When dolerophanite (Cu2O(SO4)) is calculated with r2SCAN+rVV10, the highest magnetic moment on any atom is 0.64 μ_B. As measured, it has an ordered moment of 0.86 μB (monoclinic dolerophanite, for Cu, 1.5 K, neutron powder diffraction). We ran r2SCAN+rVV10 on BaMgSiS4 in Ama2 and found that its E_form is -1.61 eV per atom.